Simulation summary

At the DFT-LDA level, AuCu3-type Pd3Sc shows a calculated band gap Eg of 0.00 eV.
Experiment gives KBiS2 (R-3m) a band gap of 1.55 eV (powder, diffuse reflectance). According to GW (G0W0 from PBE), beta-potassium bismuth disulfide has a calculated band gap Eg of 2.19 eV.
When In0.5Al0.5P (alloy, F-43m) is measured, the smallest direct gap is 2.61 eV (film, 6e+17 carriers per cm³, p-type cladding layer in laser structure, photoreflectance). According to GW (G0W0 from PBEsol), ordered In0.5Al0.5P (#115) has a calculated band gap Eg of 2.03 eV.
In experiments on C (Fd-3m), the band gap is 5.47 eV (diamond, 300 K). At the GGA-PBEsol level, carbon (#227) shows a calculated band gap Eg of 4.02 eV.